Task: estimate the SevenNet-0 (machine-learned potential) result for orthorhombic BaSO4 (Cmcm).
Answer: lowest zone-centre optic mode frequency (negative when imaginary) 27.88 cm-1

Task: estimate the PBE result for orthorhombic Ba3Mn4Pt4 (Cmcm).
Answer: maximum spin magnetic moment on a single atom 3.740 μ_B

Task: estimate the PBEsol result for IrPtCuAl3 (Pmmm).
Answer: E_form -0.41 eV/atom

Task: estimate the PBEsol+U result for cubic CuIn5O8 (F-43m).
Answer: DOS within ~0.4 eV of E_F 0.139 states/eV per atom

Task: estimate the PBEsol result for tetragonal CdZnS2 (P-4m2) (+1.5% biaxial strain in the (001) plane).
Answer: lowest zone-centre optic mode frequency (negative when imaginary) 71.08 cm-1, mean high-frequency relative permittivity 6.275 and polarization-averaged long-wavelength refractive index 2.505

Q: What does PET-OMat-S (machine-learned potential) give for monoclinic HfPt2NiSi4 (Pm)?
A: The incompressibility is 142 GPa.

Q: What does PBE give for hexagonal Mg2Bi (P-6m2)?
A: The volumetric mass density is 5.382 g/cm³, the avg. NN distance r_NN is 3.127 Å, the lattice parameter a is 5.146 Å, the lattice parameter c is 3.466 Å and the d_min(Bi–any atom) is 2.971 Å.

Task: estimate the PBE result for monoclinic Fe2Ni5 (C2/m) (+1.5% biaxial strain in the (001) plane).
Answer: DOS within ~0.2 eV of E_F 1.058 states/eV per atom, spin polarization near the Fermi level -69.36 % and maximum spin magnetic moment on a single atom 2.749 μ_B

Task: estimate the GW (G₀W₀@PBEsol) result for Cs3BrI2 (P4/mmm).
Answer: calculated E_g 5.89 eV

Task: estimate the PBEsol result for Al2NP (R3m) (-1% biaxial strain in the (11-20) plane).
Answer: cell volume per atom 14.8 Å3/atom

Q: What does MACE-MPA-0 (machine-learned potential) give for monoclinic PtPdNi2Ge4 (Pm) (-3% uniaxial strain along [001])?
A: The strain energy is 3.783 meV atom⁻¹ and the uniaxial stress (tension positive) is -2.590 GPa.

Q: What does PBEsol give for cubic Ge5As3 (Pm-3m)?
A: The DOS within ~0.2 eV of E_F is 0.507 states/eV per atom.

Q: What does PBEsol give for tetragonal LiLaW2O8 (I-4)?
A: The cell volume per atom is 13.2 Å3/atom.

Task: estimate the optB86b-vdW result for ThPt2Si2 (P4/nmm) (-3% biaxial strain in the (001) plane).
Answer: DOS within ~0.2 eV of E_F 0.380 states/eV per atom, strain energy 21.94 meV atom⁻¹ and mean in-plane stress σ_∥ (positive = tensile) -5.653 GPa

Q: What does LDA give for W2Re2SSe7 (P3m1) (remark: doubtful)?
A: The DOS within ~0.4 eV of E_F is 0.406 states/eV per atom.

Task: estimate the HSE03 result for hexagonal MoSeTe (P-6m2).
Answer: calculated min. direct gap 0.788 eV

Task: estimate the PET-OMAD-S (machine-learned potential) result for monoclinic YSc2N3 (P2_1/m).
Answer: Hill-averaged shear modulus G_H 141.1 GPa, Young's modulus (Voigt–Reuss–Hill average) 337.9 GPa, highest phonon frequency at q = 0 for the cell used in the calculation 633.0 cm-1, energy relative to the ordered P2/m structure -16.37 meV atom⁻¹, Poisson's ratio from the Hill-averaged bulk and shear moduli 0.198 and polycrystalline longitudinal sound velocity 8.642 km s⁻¹

Task: estimate the HSE06 result for tetragonal Pb4SSe3 (P4/mmm) (-1.5% uniaxial strain along [001]).
Answer: calculated E_g 0.47 eV

Q: What does PBEsol give for orthorhombic Ta2O5 (Cmmm) (-1% biaxial strain in the (001) plane)?
A: The longest Ta–neighbour distance in the first coordination sphere is 2.173 Å and the out-of-plane strain normal to (001) is 0.110 %.

In the lab, MgO (Fm-3m) shows a volume of 9.34 Å³/atom (diffraction).
Task: estimate the PET-OMat-S (machine-learned potential) result for wurtzite MgO.
Answer: cell volume per atom 12.2 Å3/atom

Task: estimate the PET-OMat-S (machine-learned potential) result for orthorhombic Ni2PAs (Amm2) (+4.5% uniaxial strain along [010]).
Answer: cell volume per atom 13.7 Å3/atom

Task: estimate the PET-OMAD-S+D3(BJ) (machine-learned potential) result for InAlPAs (R3m) (+1% biaxial strain in the (0001) plane).
Answer: lowest zone-centre optic mode frequency (negative when imaginary) 58.41 cm-1

When PdAs2 (Pa-3) is measured, the volume is 17.87 Å³/atom (diffraction).
Task: estimate the PBEsol result for PdAs2 (Pa-3).
Answer: cell volume per atom 17.9 Å3/atom

Task: estimate the SevenNet-l3i5 (machine-learned potential) result for monoclinic RuCo2NiSi8 (P2/m) (remark: without LO-TO splitting).
Answer: top zone-centre optical mode 374 cm-1

Task: estimate the PBE result for β-BaZrP2O8 (remark: doubtful: it includes the strain energy of another functional's geometry).
Answer: E_form -2.86 eV/atom

Task: estimate the GW (G₀W₀@PBE) result for CdHgZn2S4 (P3m1).
Answer: calculated min. direct gap 1.229 eV

Q: What does MACE-MPA-0+D3(BJ) (machine-learned potential) give for In4Sb3P (P-43m) (-0.75% uniaxial strain along [110])?
A: The strain energy is 0.279 meV atom⁻¹ and the uniaxial stress (tension positive) is -0.369 GPa.

Q: What does PBEsol give for ScSbO4 (I41/amd) (remark: without LO-TO splitting)?
A: The top zone-centre optical mode is 826 cm-1.

Q: What does rev-vdW-DF2 give for monoclinic SnReTe4 (P2/m)?
A: The E_form is 0.03 eV/atom.

Q: What does PBE give for KLiTe (P4/nmm) (-1% biaxial strain in the (001) plane)?
A: The strain energy is 0.878 meV atom⁻¹ and the mean in-plane stress σ_∥ (positive = tensile) is -0.370 GPa.

Task: estimate the r2SCAN result for tetragonal CdZnVO4 (P4_322).
Answer: net magnetic moment μ 0.14 Bohr magnetons per atom

Task: estimate the rev-vdW-DF2 result for orthorhombic TiTaSiGe (Pmmm) (-1% biaxial strain in the (001) plane).
Answer: calculated E_g 0.00 eV